First-principles data

With PET-OMat-S (machine-learned potential), we obtain for AgCo₄ [I4/m] (+1.5% biaxial strain in the (001) plane) a ΔE vs. the undeformed cell of 2.143 meV per atom and a ⟨σ∥⟩ (tension positive) of 1.769 GPa.
Calculations on Ni2Cu3Ag3Al2 [Pm] with LDA yield a magnetic moment of 0.01 μ_B/atom.
Calculations on Zn₂MnO₃ [P3̄m1] with PET-OMat-S (machine-learned potential) yield a shear modulus (VRH average) of 53.61 GPa, a Hill-averaged Young's modulus of 144.4 GPa, a second-order elastic constant C11 of 244.6 GPa, a second-order elastic constant C12 of 125.2 GPa, a second-order elastic constant C13 of 105.4 GPa and a second-order elastic constant C33 of 256.5 GPa.
With vdW-DF2, we obtain for CoNi₂ [C2/m] a magnetic moment of 0.92 μ_B/atom.
Experiment gives Si (Fd-3m) a volume of 20.02 Å³/atom (300 K, diffraction). Calculations on c-silicon with MS2 yield an atomic volume of 20.1 Å3/atom.
Calculations on V₂PdAuNi₈ [P4̄m2] with MACE-MPA-0 (machine-learned potential) yield a softest optical mode frequency at q = 0 (negative if unstable) of 72.84 1/cm.
When unstrained BaCu2Se2 (Pnma) is measured, the volume is 21.75 Å³/atom (diffraction). With PBEsol, we obtain for orthorhombic BaCu₂Se₂ (+1.2% biaxial strain in the (001) plane) an atomic volume of 21.3 Å3/atom.
Calculations on Cu₂B₂S₃Se [Pc] (+3% uniaxial strain along [100]) with sX-LDA yield a calculated VBM–CBM gap of 2.60 eV.
Calculations on Ta₇Cr [I4/mmm] with r2SCAN yield a second-order elastic constant C33 of 280.8 GPa, a second-order elastic constant C44 of 55.86 GPa, a Poisson's ratio νH in the Hill approximation of 0.373, a longitudinal sound velocity vl (polycrystalline) of 4.196 km/s, a vt (polycrystal) of 1.890 km/s and an elastic Debye temperature θD of 245.6 K.
With BEEF-vdW, we obtain for Y4AlSb5 [I4/m] (remark: doubtful: it includes the strain energy of another functional's geometry) a formation energy of -0.78 eV atom⁻¹.
With PBEsol, we obtain for C₂₂H₂₅Br₂NO₂S₂Si [P1̄] (remark: doubtful: it includes the strain energy of another functional's geometry) a formation energy of -0.13 eV atom⁻¹.
Calculations on ordered SnTe₀.₂₅S₁.₇₅ [R3m] with rev-vdW-DF2 yield a density of electronic states g(E) within roughly 0.4 eV on either side of the Fermi level of 0.356 states/eV per atom.
Calculations on LiNbO3-type zinc metagermanate with TASK yield an onset energy of strong light absorption (abs. coeff. 10/μm) of 4.972 eV, an optical reflectance for 589 nm light of 9.818 %, a refractive index n (λ = 589 nm) of 1.913, an extinction coefficient at 589 nm of 0.000, a refractive index n (λ = 193 nm) of 2.131 and an extinction coefficient at 193 nm of 0.278.
Calculations on Ag2SiS3 [P21/c] (+3% biaxial strain in the (001) plane, other dimensions held) with HSE06 yield a calculated VBM–CBM gap of 2.60 eV.
Calculations on Ti₅WRe₄ [P4/mmm] (at 4 GPa) with MACE-MPA-0 (machine-learned potential) yield a bulk modulus K of 254 GPa.
With r2SCAN, we obtain for VZn₃ [P6₃/mmc] (on the lattice of VAu3) a density of electronic states g(E) within roughly 0.2 eV on either side of the Fermi level of 0.790 states/eV per atom and a largest on-site spin moment of 2.552 μB.
With HSE06, we obtain for BaCa₄Te₃Se₂ [Cm] (+1.2% biaxial strain in the (010) plane) (remark: doubtful) an electron effective mass m* of 0.38 m_0.
With rev-vdW-DF2, we obtain for PdAlF₆ [C2/m] a formation energy of -2.35 eV atom⁻¹.
With r2SCAN, we obtain for RbLi₂CrO₄ [I4̄2m] (spins alternating (001) planes) a largest on-site spin moment of 0.968 μB and an energy difference ΔE relative to the ferromagnetically initialised solution of -1.19 meV per Cr atom.
Calculations on V₄TiC₅ [R3̄m] (+2% biaxial strain in the (0001) plane) with HSE06 yield an atomic volume of 9.2 Å3/atom.
Calculations on TiMoCo₃Pt₃ [P4̄m2] (on the lattice of TiMoCo3Al3) with PBEsol yield an average nearest-neighbour interatomic distance of 2.515 Å and an average Pt-site bond length (12 nearest neighbors) of 2.636 Å.
With PBEsol, we obtain for BaAu₂AlGa [Pmm2] (+2.4% shear strain between [010] and [001]) a density of electronic states g(E) within roughly 0.2 eV on either side of the Fermi level of 0.578 states/eV per atom, a ΔE vs. the undeformed cell of 0.968 meV per atom and a shear stress of 0.596 GPa.
Calculations on Sc₂CI₂ [P3̄m1] with r2SCAN+D3(BJ) yield a bulk modulus K of 44 GPa.
With PET-OMat-S (machine-learned potential), we obtain for NdNi₄Cu [Cmmm] (+0.75% biaxial strain in the (001) plane) an atomic volume of 14.3 Å3/atom.
With r2SCAN, we obtain for CoGa₂O₆ [Pnnm] (spins ferromagnetic) a formation energy of -1.31 eV atom⁻¹.
Calculations on LaBiCu₂O₄ [P3̄m1] with WC yield a mh* (harmonic average over directions) of 2.109 m_0, a shear modulus (VRH average) of 22.57 GPa, a Hill-averaged Young's modulus of 63.35 GPa, a second-order elastic constant C11 of 152.0 GPa and a second-order elastic constant C12 of 72.15 GPa.
With LDA, we obtain for VNi₂Ge [P2₁/m] (remark: doubtful: it includes the strain energy of another functional's geometry) a formation energy of -0.27 eV atom⁻¹.
Calculations on MgZnC [F-43m] with vdW-DF3-opt1 yield an atomic volume of 12.0 Å3/atom.
Calculations on ZnSbAs [P3m1] (-4.5% biaxial strain in the (0001) plane) with LAK yield a density of electronic states g(E) within roughly 0.2 eV on either side of the Fermi level of 0.314 states/eV per atom and a Fermi-surface average of vF of 10.74 10⁵ m/s.
With PET-OMat-S (machine-learned potential), we obtain for Zr₃Ni₄Ge₄ [Immm] a shear modulus (VRH average) of 77.70 GPa, a Hill-averaged Young's modulus of 198.7 GPa, a Poisson's ratio νH in the Hill approximation of 0.279, a longitudinal sound velocity vl (polycrystalline) of 5.657 km/s, a vt (polycrystal) of 3.133 km/s and an elastic Debye temperature θD of 419.1 K.
Calculations on Ga₂AlSb₂P [Imm2] with SCAN+rVV10 yield an electron effective mass m* of 0.26 m_0.
As measured, MnSO4 (Cmcm) has a = 5.267, b = 8.046, c = 6.848 Å (diffraction, on the paper's own axes). As measured, unstrained MnSO4 (α, Cmcm) has a density of 3.47 g/cm³ (X-ray density, from lattice constants). Calculations on α-manganese(II) sulfate (-3.6% biaxial strain in the (001) plane) with r2SCAN yield a length of lattice vector a of 5.095 Å, a unit-cell edge length b of 7.769 Å, a length of lattice vector c of 7.059 Å, a ρ_calc of 3.589 g/cm3, an average nearest-neighbour interatomic distance of 1.576 Å and a distance from oxygen to the closest atom in its first coordination shell of 1.460 Å.